According to hybrid DFT (HSE06), monoclinic AlSbO₂ in C2/m has a density of states N(E) averaged over approximately EF ± 0.4 eV of 0.125 states/eV per atom and a Γ-point frequency of the computational cell's topmost phonon branch of 637.1 cm⁻¹. According to DFT (r2SCAN), hexagonal Mg₃BN₃ (magnesium boronitride) in P6₃/m (at 6 GPa) has a length of lattice vector a of 5.965 angstrom, a c-axis lattice parameter of 4.389 angstrom, a mass per unit volume of 3.088 g/cc, an average nearest-neighbor distance ⟨dNN⟩ of 1.725 angstrom, a shortest N–X distance (X in the first shell) of 1.493 angstrom and a d_max from N to its first coordination shell of 1.493 angstrom. Experimentally, Mg3BN3 (tetragonal, high-pressure phase) has a density of 2.75 g/cm³. At the rMS-RPBEl level, trigonal Sr₃Ag₂Cu₂P₄ in P3̄m1 shows a density of states N(E) averaged over approximately EF ± 0.4 eV of 0.369 states/eV per atom. According to MACE-MPA-0+D3(BJ) (machine-learned potential), monoclinic Zn₂Ge₃O₈ in C2/m has an atomic volume of 10.7 Å³/atom. Experiment gives Zn2Ge3O8 (P4332) a volume of 10.65 Å³/atom (diffraction).